DFT-PBEsol predicts that In5P3Sb2 [I-4m2] has a bulk modulus of 55 GPa.
DFT-PBEsol predicts that ordered AlAs₀.₅Sb₀.₅ [Pmm2, No. 25] (remark: without LO-TO splitting) has a top zone-centre optical mode of 358 cm-1.
B1WC gives AuCoS₂ [R3̄m, No. 166] a V/N of 16.3 Å^3/atom.
DFT-r2SCAN gives Ba3MgO4 [P63/mmc] a ΔEf of -2.43 eV per atom.
DFT-PBEsol gives ZrNi₆Al [P4/mmm, No. 123] (at a pressure of 8 GPa) (remark: without LO-TO splitting) a top zone-centre optical mode of 361 cm-1.
DFT-r2SCAN predicts that monoclinic HfO2 [P21/c] (+3% shear strain between [100] and [010]) has a frequency of the lowest Γ-point optical mode (negative values denote imaginary frequencies) of 109.0 cm-1, an average electronic part of the relative permittivity of 4.542 and an isotropically averaged refractive index n(λ → ∞) of 2.131. Experimentally, HfO2 (monoclinic, P21/c) has a refractive index of 2.03 (film, at 550 nm, spectroscopic ellipsometry). Experimentally, unstrained HfO2 (phase not stated) has an electronic permittivity of 4 (from refractive index squared).
PET-MAD-S 1.6 (machine-learned potential) predicts that KNaSe₆At₂ [R3, No. 146] has a frequency of the lowest Γ-point optical mode (negative values denote imaginary frequencies) of 15.00 cm-1.
DFT-HSE06 predicts that ZrNbWAl9 [Fmm2] has a V/N of 15.8 Å^3/atom.